DFT results

Calculations on Zn₃SSe₂ (space group Cmc2₁) with GLLB-SC yield an electron band mass of 0.14 m_0.
Calculations on a sheet of In2Sb2STe5 (on the lattice of Bi2Sb2STe5) with HSE06@PBE yield a calculated Eg of 0.91 eV.
Calculations on Ba₂ZrTiO₆ (space group P4/mmm) (at 2 GPa) with DFT-PBEsol yield a cell volume per atom of 13.5 Å³/atom.
With PBE+D3(BJ), we obtain for TaNbS₃Se (space group P3m1) a density of electronic states g(E) within roughly 0.2 eV on either side of the Fermi level of 0.830 states/eV per atom.
With LAK, we obtain for TaWTi₂Si₄ (space group Pmm2) a density of electronic states g(E) within roughly 0.2 eV on either side of the Fermi level of 0.379 states/eV per atom.
Calculations on Co2OTe (space group P3m1) (+3.6% uniaxial strain along [11-20]) with DFT-PBEsol yield a cell length a of 3.392 Å, a c-axis length of 5.752 Å, a density of 7.369 g cm⁻³, an average nearest-neighbor distance of 2.007 Å, a smallest first-neighbour distance of oxygen of 1.821 Å and a distance from O to its farthest first-shell neighbor of 1.995 Å.
With DFT-r2SCAN, we obtain for HfZrN (space group Pm) (+0.75% biaxial strain in the (001) plane) a cell volume per atom of 15.8 Å³/atom.
With DFT-r2SCAN, we obtain for ordered Hf₀.₅Ti₀.₅B₂ (space group P6/mmm) a wavenumber of the lowest-lying optical phonon at the Brillouin zone centre (negative if imaginary) of 224.1 cm^-1.
Calculations on beta-NaS (+0.5% equibiaxial strain in (0001)) with GW (G0W0@PBE) yield a calculated Eg^dir of 2.983 eV.
With DFT-PBEsol, we obtain for rock-salt ScN (biaxially strained by +2.4% in the (001) plane, cell otherwise fixed) a density of electronic states g(E) within roughly 0.2 eV on either side of the Fermi level of 0.026 states/eV per atom, a ΔE vs. the undeformed cell of 19.07 meV atom⁻¹ and a mean in-plane stress (negative in compression) of 10.96 GPa.
Calculations on 6H-SiC (space group P63mc) (started as P63mc) with GFN1-xTB (tight binding) yield an energy difference ΔE with respect to the wurtzite phase of -26.67 meV atom⁻¹.
Calculations on Hf3ZrO8 (space group P1) with GW (G0W0@PBE) yield a calculated Eg of 5.71 eV.
With DFT-PBEsol, we obtain for Ag₂PbSnS₄ (space group C2/m) (ε_[100] = +1.6%, uniaxial) a distance from Ag to its farthest first-shell neighbor of 2.721 Å and an avg. transverse strain εT of -0.553 %.
With MACE-MPA-0 (machine-learned potential), we obtain for IrNi₇Ge₂Si₆ (space group Pm) (+1% equibiaxial strain in (001)) a ΔE vs. the undeformed cell of 1.748 meV atom⁻¹ and a mean in-plane stress (negative in compression) of 2.156 GPa.
With SCAN, we obtain for NbTiSi2 (space group Pmmm) (remark: doubtful: it includes the strain energy of another functional's geometry) a formation energy of -0.44 eV per atom.
Experimentally, unstrained Cu2FeSnS4 (P-42m) has a volume of 19.84 Å³/atom (diffraction). Calculations on Cu₂FeSnS₄ (space group Fmm2) (-1.5% equibiaxial strain in (001)) with SevenNet-l3i5 (machine-learned potential) yield a cell volume per atom of 19.9 Å³/atom.
Calculations on Ga₅AlN₄As₂ (space group P3m1) with DFT-PBEsol yield a cell length a of 3.399 Å, a c-axis length of 17.47 Å, a density of 5.526 g cm⁻³, an average nearest-neighbor distance of 2.020 Å, a smallest first-neighbour distance of arsenic of 2.332 Å and a distance from As to its farthest first-shell neighbor of 2.491 Å.
With PET-MAD-S 1.6 (machine-learned potential), we obtain for Ag₂CuSn (space group P6̄m2) an elastic tensor component C44 of 12.03 GPa, a VRH Poisson's ratio of 0.412, an aggregate compressional wave velocity VP of 3.391 km s⁻¹, a transverse elastic wave velocity in the polycrystal of 1.314 km s⁻¹ and a Debye temperature (elastic) of 168.7 K.
Calculations on NaLaHfPbO₆ (space group F4̄3m) with DFT-PBE (remark: doubtful) yield a harmonic mean of the directional hole effective masses of 1.531 m_0.
With PET-OMat-S+D3(BJ) (machine-learned potential), we obtain for Zn2SSe (space group P3m1) a cell volume per atom of 21.0 Å³/atom.
Experimentally, GeSe (orthorhombic layered, Pnma) has a smallest direct gap of 1.21 eV (300 K, photoreflectance). Calculations on GeSe (space group P6₃mc) with DFT-HSE06 yield a calculated Eg^dir of 1.673 eV.
With DFT-PBE, we obtain for RuPt₄ (space group I4/mmm) (biaxially strained by +1.5% in the (001) plane, cell otherwise fixed) a mean in-plane stress (negative in compression) of 7.890 GPa.
With HSE06@PBE, we obtain for K₂PtC₂ (space group P3̄m1) a calculated Eg^dir of 1.696 eV.
With DFT-r2SCAN, we obtain for Y₃CF₅ (space group P6̄2m) a cell volume per atom of 14.4 Å³/atom.
When LuN (Fm-3m) is measured, the density is 11.6 g/cm³ and a = 4.766 Å (rock-salt). With DFT-PBE, we obtain for LuN (space group Fm3̄m) a density of 11.70 g cm⁻³, an average nearest-neighbor distance of 2.376 Å, a cell length a of 4.752 Å and a mean bond length between the N site and its 6 nearest neighbours of 2.376 Å.
In experiments on BiSb (R-3m), the density is 8.392 g/cm³ (284.15 K, specific gravity of Bi-Sb alloy). Calculations on BiSb (space group Pm3̄m) with DFT-r2SCAN yield a cell length a of 3.883 Å, a density of 9.384 g cm⁻³ and an average nearest-neighbor distance of 3.362 Å.
With HSEsol, we obtain for B2NP (space group P-4m2) (Pm order with 67% unlike pairs) a calculated Eg of 1.28 eV.
Calculations on ordered Sn₀.₅Si₀.₅C (space group P3m1) (ε_[11̄00] = -3%, uniaxial) with DFT-PBEsol yield a cell length a of 3.254 Å, a c-axis length of 16.46 Å, a density of 5.531 g cm⁻³, an average nearest-neighbor distance of 1.952 Å, a smallest first-neighbour distance of tin of 2.081 Å and a distance from Sn to its farthest first-shell neighbor of 2.196 Å.
Calculations on a 2D form of BiSbSe₃ (under an in-plane biaxial strain of +4.8%) with DFT-PBE yield a conduction band minimum below the vacuum level of 5.65 eV.
Calculations on C (space group Fmmm) (+3% shear, axes [010] and [001]) with rVV10 yield an average nearest-neighbor distance of 1.426 Å, a smallest first-neighbour distance of carbon of 1.426 Å and a distance from C to its farthest first-shell neighbor of 1.426 Å.
Calculations on HfVW₂Si₄ (space group Pmm2) with DFT-r2SCAN yield a cell volume per atom of 15.1 Å³/atom.
With DFT-PBEsol, we obtain for YSi₂NbO₈ (space group I4̄) a calculated Eg of 2.78 eV.